Calculated properties

At the PBE level, Nb2WCN2 (11-20) (P3m1) (4.4 Å film) shows a work function φ of 4.00 eV.
According to RPBE, the (0001) surface of 4H-Au (P63/mmc) (4.8 Å film) has a work function φ of 5.21 eV. In experiments on Au (Fm-3m), the work function is 5.1 eV (photoelectric).
According to AM05, a slab model of the (110) surface of MnCoPtNi (about 8 Å thick (on the ordered crystal's own axes), with W for the outermost Mn) has a work function φ of 4.94 eV.
According to PBE, a P substitutional on Se (P_Se) in a sheet of TiSSe (1 in 12) has a work function φ of 5.67 eV.
According to PBEsol, a slab model of the (0001) surface of ScCd3 (about 7 Å thick, with Hg for the outermost Cd) has a work function φ of 4.14 eV.
At the PBEsol level, the (010) surface of WMo2 (Fmmm) (11.1 Å film) shows a work function φ of 4.67 eV.
At the AM05 level, P substituting for Te (3-fold site) in a sheet of Sb2Te3 (16.7% P) (remark: doubtful) shows a work function φ of 4.97 eV.
At the PBE level, a (001) film of Ag (about 8 Å thick) shows a work function φ of 4.23 eV.
According to PBE, ordered NiGe0.5Si0.5 (010) (Pmn2_1) (16.0 Å film) has a work function φ of 4.63 eV.
According to PBE, a (100) slab of VO2(R) (11.5 Å film) has a work function φ of 5.80 eV. In experiments on VO2 (P21/c), the work function is 4.81 eV.
At the PBE level, the (11-20) surface of Ag2Cu2Al (R3m) (8.4 Å film) shows a work function φ of 4.26 eV.
At the PBEsol level, Zr2CN (110) (P4/mmm) (9.2 Å film) shows a work function φ of 3.05 eV.
According to LDA, the (10-10) surface of Ni2Ge (P63/mmc) (10.3 Å film) has a work function φ of 4.83 eV.
According to PBEsol, Sc2Al (10-10) (P6_3/mmc) (4.2 Å film) has a work function φ of 3.47 eV.
According to r2SCAN, a sheet of C (R-3m) (3 layers) (remark: doubtful) has a work function φ of 4.35 eV. In experiments on C (graphene, P63/mmc), the work function is 4.46 eV (monolayer, threshold X-PEEM).
At the PBEsol level, NiAl3 (010) (C2/m) (6.9 Å film) shows a work function φ of 4.24 eV.
According to LDA, the (110) surface of ZrTaC2 (P4/mmm) (6.9 Å film) has a work function φ of 3.67 eV.
According to r2SCAN+D4, body-centered tetragonal In (100) (15.4 Å film) has a work function φ of 3.95 eV. Experimentally, In (I4/mmm) has a work function of 4.12 eV.
According to PBEsol, Pt2AuAg (010) (C2/m) (7.0 Å film) has a work function φ of 4.87 eV.
According to PBE+D3(BJ), a 2D form of ZrSnSe4 (C2/m) (1 layer) has a work function φ of 5.82 eV.
At the PBE level, a slab model of the (001) surface of CoAl6 (about 13 Å thick, with Ga for the outermost Al) shows a work function φ of 4.12 eV.
At the LDA level, NiCuSb2 (11-20) (P-3m1) (6.1 Å film) shows a work function φ of 4.87 eV.
At the PBEsol level, WN (10-10) (P6_3mc) (10.1 Å film) shows a work function φ of 4.97 eV. As measured, WN (phase not stated) has a work function of 5 eV.
At the LDA level, ordered Ta0.5Nb0.5N (010) (Imm2) (7.2 Å film) shows a work function φ of 4.98 eV.
At the r2SCAN level, ThNiIn (10-10) (P-62m) (18.8 Å film) shows a work function φ of 3.06 eV.
According to PBEsol, AgSe (110) (F-43m) (10.3 Å film) has a work function φ of 5.81 eV.
According to optB88-vdW, the (10-10) surface of Ti2HfCN2 (P-3m1) (5.4 Å film) has a work function φ of 3.77 eV.
According to LDA, a 2D form of Janus PtSSe (3 layers) (remark: doubtful) has a work function φ of 5.81 eV.
According to PBEsol, Ni2GeNb (100) (Pmmn) (8.0 Å film) has a work function φ of 4.32 eV.
At the r2SCAN+rVV10 level, MoSiC2 (11-20) (P3m1) (6.2 Å film) shows a work function φ of 4.65 eV.
According to PBEsol, L10 AuCu (110) (P4/mmm) (16.0 Å film) has a work function φ of 4.96 eV.
At the PBEsol level, a neutral Ga-on-S antisite (Ga_S) in a sheet of GaS (36-atom cell) shows a work function φ of 5.05 eV.